Li-Cu-Al compound LiCu2Al (Fm-3m)
functional: PBEsol
DOS near EF (about ±0.2 eV): 0.272 states/eV per atom
mean carrier speed at the Fermi energy: 11.06 10⁵ m/s
modulus of rigidity (Hill average): 48.15 GPa
VRH Young's modulus: 124.8 GPa
elastic stiffness coefficient c11: 126.8 GPa
elastic stiffness coefficient c12: 89.97 GPa

Zr3Si (zirconium silicide) (Pm-3m)
functional: PBEsol
DOS near EF (about ±0.2 eV): 1.028 states/eV per atom
mean carrier speed at the Fermi energy: 3.566 10⁵ m/s
intraband plasma frequency ωp (isotropic average): 4.926 eV
product of resistivity and electron mean free path, averaged over directions: 8.937 10⁻¹⁶ Ω m²

TaMoN (tantalum molybdenum nitride) (P3m1), constrained to the HfMoN lattice
functional: r2SCAN
DOS near EF (about ±0.2 eV): 0.668 states/eV per atom
mean carrier speed at the Fermi energy: 5.167 10⁵ m/s
intraband plasma frequency ωp (isotropic average): 6.208 eV
in-plane Drude plasma frequency: 5.991 eV
free-carrier plasma energy in the c direction: 6.620 eV
product of resistivity and electron mean free path, averaged over directions: 7.358 10⁻¹⁶ Ω m²

Ba2N (barium nitride) (R-3m)
functional: r²SCAN+D4
DOS near EF (about ±0.2 eV): 0.515 states/eV per atom
mean carrier speed at the Fermi energy: 3.152 10⁵ m/s

ZrWC2 (zirconium tungsten carbide) (P-6m2)
functional: SCAN
DOS near EF (about ±0.2 eV): 0.152 states/eV per atom
mean carrier speed at the Fermi energy: 5.408 10⁵ m/s

TaGe (tantalum germanide) (P6_3/mmc)
functional: WC
DOS near EF (about ±0.2 eV): 0.862 states/eV per atom

Ti-Nb-Cu compound TiNbCu2 (P-6m2)
functional: WC
DOS near EF (about ±0.2 eV): 1.046 states/eV per atom

Ti-Al compound TiAl (Pnma), constrained to the TiSi lattice
functional: PBE
DOS near EF (about ±0.2 eV): 0.822 states/eV per atom

Y-Ga compound YGa2 (P6/mmm)
functional: r2SCAN
DOS near EF (about ±0.2 eV): 0.354 states/eV per atom
mean carrier speed at the Fermi energy: 6.856 10⁵ m/s
intraband plasma frequency ωp (isotropic average): 4.781 eV
in-plane Drude plasma frequency: 5.043 eV
free-carrier plasma energy in the c direction: 4.211 eV
product of resistivity and electron mean free path, averaged over directions: 15.55 10⁻¹⁶ Ω m²

TaNbSi (tantalum niobium silicide) (P3m1)
functional: PBEsol
DOS near EF (about ±0.2 eV): 0.485 states/eV per atom
mean carrier speed at the Fermi energy: 5.333 10⁵ m/s
modulus of rigidity (Hill average): 39.22 GPa
VRH Young's modulus: 109.3 GPa
elastic stiffness coefficient c11: 218.6 GPa
elastic stiffness coefficient c12: 123.2 GPa

SiC (P63/mmc)
functional: revPBE
DOS near EF (about ±0.2 eV): 0.102 states/eV per atom

Ta-W-Ti compound TaWTi2 (F-43m)
functional: PW91
DOS near EF (about ±0.2 eV): 1.579 states/eV per atom
mean carrier speed at the Fermi energy: 3.781 10⁵ m/s
spin polarization near the Fermi level: 0.05 %
largest atomic spin magnetic moment: 0.478 Bohr magnetons

KTiS2 (potassium titanium sulfide) (P-3m1)
functional: LDA (VWN)
DOS near EF (about ±0.2 eV): 0.663 states/eV per atom
mean carrier speed at the Fermi energy: 2.842 10⁵ m/s

NaTl-type LiAl, uniaxial strain ∥ [110]: -2%
functional: PBE+D3(BJ)
DOS near EF (about ±0.2 eV): 0.169 states/eV per atom
mean carrier speed at the Fermi energy: 5.482 10⁵ m/s
strain energy per atom: 1.756 meV per atom
stress along the uniaxial loading direction (positive for tension): -2.108 GPa

Mo2AsP (P-6m2)
functional: r2SCAN
DOS near EF (about ±0.2 eV): 0.414 states/eV per atom
mean carrier speed at the Fermi energy: 5.866 10⁵ m/s
modulus of rigidity (Hill average): 130.1 GPa
VRH Young's modulus: 324.0 GPa
elastic stiffness coefficient c11: 325.8 GPa
elastic stiffness coefficient c12: 116.3 GPa

Ir2GeSi (Fm-3m)
functional: PBEsol
remark: doubtful
DOS near EF (about ±0.2 eV): 1.126 states/eV per atom

B2 CoAl (Pm-3m), -1% uniaxial strain along [001]
functional: optB88-vdW
DOS near EF (about ±0.2 eV): 0.412 states/eV per atom
strain energy per atom: 0.887 meV per atom
stress along the uniaxial loading direction (positive for tension): -2.467 GPa

cubic ZrC, +0.75% equibiaxial strain in (001)
functional: rev-vdW-DF2
DOS near EF (about ±0.2 eV): 0.153 states/eV per atom
mean carrier speed at the Fermi energy: 5.577 10⁵ m/s
strain energy per atom: 2.403 meV per atom
mean in-plane normal stress in the tension-positive convention: 3.932 GPa

B27 TiSi
functional: PBE
DOS near EF (about ±0.2 eV): 0.297 states/eV per atom

ZrHf3N4 (Pm-3m)
functional: PW91
DOS near EF (about ±0.2 eV): 0.329 states/eV per atom
modulus of rigidity (Hill average): 157.3 GPa
VRH Young's modulus: 394.5 GPa
elastic stiffness coefficient c11: 574.2 GPa
elastic stiffness coefficient c12: 113.4 GPa
elastic stiffness coefficient c44: 121.3 GPa

SbAl3As4 (P-43m)
functional: LDA
DOS near EF (about ±0.2 eV): 0.261 states/eV per atom

Li-Ir-Al compound LiIrAl2 (Fm-3m), constrained to the LiIrGa2 lattice
functional: BLYP
DOS near EF (about ±0.2 eV): 0.412 states/eV per atom
mean carrier speed at the Fermi energy: 7.600 10⁵ m/s

Ti (Fm-3m)
functional: LDA
DOS near EF (about ±0.2 eV): 1.592 states/eV per atom
mean carrier speed at the Fermi energy: 3.762 10⁵ m/s
intraband plasma frequency ωp (isotropic average): 6.359 eV
product of resistivity and electron mean free path, averaged over directions: 4.969 10⁻¹⁶ Ω m²
expt.: Ti (P63/mmc): plasma energy 2.52 eV (Drude fit by eye to infrared optical constants)

SrIr2 (Fd-3m), +3% biaxial strain in the (001) plane
functional: rVV10
DOS near EF (about ±0.2 eV): 1.066 states/eV per atom

Zr2TaSbN4 (P-6m2)
functional: PBEsol
DOS near EF (about ±0.2 eV): 0.386 states/eV per atom

TaWGe4 (tantalum tungsten germanide) (P4/mmm), constrained to the TaWSi4 lattice
functional: PBEsol
DOS near EF (about ±0.2 eV): 0.236 states/eV per atom
intraband plasma frequency ωp (isotropic average): 4.212 eV
in-plane Drude plasma frequency: 4.806 eV
free-carrier plasma energy in the c direction: 2.648 eV
product of resistivity and electron mean free path, averaged over directions: 19.15 10⁻¹⁶ Ω m²
basal-plane ρλ: 14.85 10⁻¹⁶ Ω m²

TiTaRe2 (P4mm)
functional: PBE
DOS near EF (about ±0.2 eV): 0.511 states/eV per atom
mean carrier speed at the Fermi energy: 5.308 10⁵ m/s

Zr-Ag compound ZrAg (P4/nmm), constrained to the TiAg lattice
functional: LDA
DOS near EF (about ±0.2 eV): 0.550 states/eV per atom
mean carrier speed at the Fermi energy: 4.361 10⁵ m/s

Mg-Ag-In compound MgAg2In (Fm-3m)
functional: PBEsol
DOS near EF (about ±0.2 eV): 0.202 states/eV per atom
mean carrier speed at the Fermi energy: 14.37 10⁵ m/s
modulus of rigidity (Hill average): 24.62 GPa
VRH Young's modulus: 67.23 GPa
elastic stiffness coefficient c11: 91.19 GPa
elastic stiffness coefficient c12: 79.15 GPa

Pt-Al compound PtAl5 (P4/mmm)
functional: PBEsol
DOS near EF (about ±0.2 eV): 0.397 states/eV per atom

Ta-W compound TaW3 (Cmmm)
functional: rev-vdW-DF2
DOS near EF (about ±0.2 eV): 0.389 states/eV per atom
mean carrier speed at the Fermi energy: 7.432 10⁵ m/s

tetragonal LaC2 (I4/mmm)
functional: LDA
DOS near EF (about ±0.2 eV): 0.330 states/eV per atom
mean carrier speed at the Fermi energy: 7.487 10⁵ m/s